Computed values

r²SCAN+D3(BJ) predicts that ordered ZrSe0.5Te1.5 (Pm) (on the lattice of Mo2SeTe3) has a mean nearest-neighbor separation of 2.728 Å and a mean Zr-site bond distance (CN = 8) of 2.950 Å.

DFT-PBEsol predicts that β-divanadium nitride has a mean density of states in a window of roughly ±0.2 eV centred on EF of 0.544 states/eV per atom.

DFT-PBEsol predicts that CdSb-type zinc monoantimonide (remark: without LO-TO splitting) has an ω_max(Γ) of 202 1/cm. Measurements on it find a highest zone-centre phonon of 195 cm⁻¹ (orthorhombic, single crystal, infrared reflectivity).

DFT-PBEsol gives BaPtSn (P-6m2) a ρλ along the c-axis of 13.04 10⁻¹⁶ Ω m².

DFT-r2SCAN gives Mn3Ga (Pm-3n) (-0.5% uniaxial strain along [111]) a mean density of states in a window of roughly ±0.2 eV centred on EF of 0.430 states/eV per atom, a near-EF spin polarization of -12.39 % and a maximum site-projected spin moment of 3.761 μB. In the lab, unstrained Mn3Ga (I4/mmm) shows an ordered moment of 3 μB (powder, for Mn, neutron diffraction).

SevenNet-l3i5 (machine-learned potential) gives ordered Sn0.5Ge0.5C7 (P-4m2) a C44 of 231.7 GPa.

DFT-PBE predicts that Pt2Cu3 (R-3m) (-1% biaxial strain in the (11-20) plane) (remark: doubtful) has a half-trace of the in-plane stress tensor (compression negative) of -3.202 GPa.

DFT (LDA) gives hexagonal Li3Sb (P63/mmc) a volume of 18.4 Å^3/atom. Experiment gives it a volume of 19.88 Å³/atom (diffraction).

GLLB-SC predicts that TaNbSb2O10 (Pm) has an electron effective mass m* of 0.58 mₑ.

WC gives ScBiAl2O6 (P4/mmm) (remark: doubtful: it includes the strain energy of another functional's geometry) a formation enthalpy of -2.50 eV/atom.

DFT-PBEsol gives LiBiTe2 (R3m) a ρ_calc of 5.393 g/cc, a mean nearest-neighbor separation of 2.820 Å, a lattice parameter along the a axis of 5.088 Å, a lattice constant c of 19.42 Å and a mean Bi-site bond distance (CN = 4) of 2.962 Å.

DFT-PBE predicts that zinc-blende GaSb (F-43m) (+3% uniaxial strain along [110], other dimensions held) has a mean nearest-neighbor separation of 2.705 Å, a shortest Ga–neighbor distance in the first coordination shell of 2.705 Å and a first-shell Ga bond distance (max.) of 2.732 Å.